r2SCAN meta-GGA run on Zr3Ni6Al2 (R-3m, #166) finished: magnetic moment = 0.0 μB/atom
r²SCAN+U run on LiFeSb2O7 (Pnna, #52) finished: formation energy = -1.8 eV/atom
HSE06 hybrid DFT run on Li2GaAlO4 (R-3m, #166) finished: calculated band gap = 6.7 eV
r2SCAN meta-GGA run on YRh5 (P6/mmm), (10-12) surface finished: work function = 4.5 eV
r²SCAN+rVV10 run on Ba2PdO3 (Immm) finished: volume = 17 Å³/atom [experiment: volume = 17.39 Å³/atom (diffraction)]
r2SCAN meta-GGA run on V6MoTc2 (I4/mmm) finished: formation energy = -0.3 eV/atom
r2SCAN meta-GGA run on PbBiAlTiO6 (R3m) finished: magnetic moment = 0.0 μB/atom
DFT (PBEsol) run on CsBa6TiRu4O18 (P-3m1, #164) finished: bulk modulus = 71 GPa
r2SCAN meta-GGA run on LaPaB4C2 (R-3m) finished: density = 7.50 g/cm³, energy above competing phases = 45 meV/atom, cohesive energy = 6.87 eV/atom, states at Fermi level = 0.22 per eV per atom
r2SCAN meta-GGA run on Ta2MnAl3 (R-3m, #166) finished: bulk modulus = 161 GPa
HSE06 hybrid DFT run on Y3Si6N11 (P4bm, #100) finished: calculated least direct gap = 4.33 eV, calculated band gap with spin-orbit coupling = 4.30 eV
r2SCAN meta-GGA run on Ac2CuO4 (I4/mmm, #139) finished: volume = 15 Å³/atom
r2SCAN meta-GGA run on CsBaBi2Ta3O12 (R-3m) finished: magnetic moment = 0.0 μB/atom
r2SCAN meta-GGA run on PbSbF7 (P2_1, #4) finished: formation energy = -2.5 eV/atom
r²SCAN+U run on GeMoO4 (P2/c, #13) finished: density = 6.27 g/cm³, energy above competing phases = 41 meV/atom
r²SCAN+rVV10 run on K24Mg3AlI32 (Fm-3m) finished: magnetic moment = 0.0 μB/atom